rhombohedral HgCdSTe in R3m / PBE / volume 31.4 Å³/atom
monoclinic NiAuSn$_{6}$Bi$_{2}$ in P2 / PBEsol / volume 24.6 Å³/atom
trigonal MgMnO$_{2}$ in P3m1 / PBEsol (remark: not the ground state) / volume 12.6 Å³/atom
γ′-NbCo$_{3}$, (001) biaxial strain, ε = -1% / PBEsol / volume 11.4 Å³/atom
rutile GeO$_{2}$ in P4$_{2}$/mnm / PBEsol / volume 9.4 Å³/atom [experiment: volume 9.23 Å³/atom (diffraction)]
trigonal HgAl$_{2}$CSi in P3m1, external pressure of 3 GPa / PBE / volume 17.2 Å³/atom
cubic Pb$_{2}$SnTiO$_{6}$ in Fm-3m / MACE-MPA-0 (machine-learned potential) / volume 13.3 Å³/atom
monoclinic PtNi$_{3}$Al$_{4}$ in Pm, uniaxially strained by +3% along [010] / PBEsol / volume 12.8 Å³/atom
CuAlW2O8 in P2 / SevenNet-0 (machine-learned potential) / volume 10.9 Å³/atom
hexagonal close-packed Lu, external pressure of 6 GPa / SevenNet-0 (machine-learned potential) / volume 26.4 Å³/atom [experiment: Lu (P63/mmc) at ambient pressure: volume 29.50 Å³/atom (diffraction)]
cubic HgTe in F-43m / AM05 / volume 35.0 Å³/atom [experiment: volume 34.01 Å³/atom (diffraction)]
cubic MgZnRh$_{4}$O$_{8}$ in F-43m / SevenNet-0+D3(BJ) (machine-learned potential) / volume 11.3 Å³/atom
rhombohedral Li$_{4}$CaCdGe$_{2}$ in R-3m / PBE / volume 18.1 Å³/atom
rock-salt TiN in Fm-3m, +1% uniaxial strain along [110] / PET-OMAD-S (machine-learned potential) / volume 9.3 Å³/atom [experiment: unstrained TiN (Fm-3m): volume 9.51 Å³/atom (diffraction)]
cubic Ba$_{2}$SnTiO$_{6}$ in Fm-3m, (001) biaxial strain, ε = +1% / PET-OMAD-S (machine-learned potential) / volume 13.5 Å³/atom
orthorhombic YSc$_{2}$InN$_{4}$ in Pmm2, (001) biaxial strain, ε = -1% / PET-OMAD-S (machine-learned potential) / volume 12.1 Å³/atom
WVAs2Cl2 in P-6m2, at 4 GPa / PBE+D3(BJ) / volume 16.4 Å³/atom
rhombohedral SrMgS$_{2}$ in R-3m / PET-OMAD-S+D3(BJ) (machine-learned potential) / volume 20.8 Å³/atom
monoclinic SiGe$_{7}$ in Cm, external pressure of 4 GPa / Tersoff (force field) / volume 21.3 Å³/atom
ε-Fe$_{3}$N, (11-20) biaxial strain, ε = +2% / PBEsol / volume 9.9 Å³/atom [experiment: unstrained Fe3N (P6322): volume 10.58 Å³/atom (diffraction)]
trigonal In$_{2}$Ag$_{4}$Cl$_{5}$Br in P3m1, (10-10) biaxial strain, ε = -1% / SevenNet-0 (machine-learned potential) / volume 32.0 Å³/atom
R8 Si in R-3, -1% uniaxial strain along [0001] / r²SCAN / volume 18.1 Å³/atom [experiment: unstrained Si (Fd-3m): volume 20.02 Å³/atom (298 K, diffraction)]
SnGe3Si8 in P3m1, +1% uniaxial strain along [0001] / GFN1-xTB (tight binding) / volume 23.4 Å³/atom
Hf2ZrNbO8 in P-4m2, +0.5% biaxial strain in the (110) plane / PET-OMAD-S (machine-learned potential) / volume 10.9 Å³/atom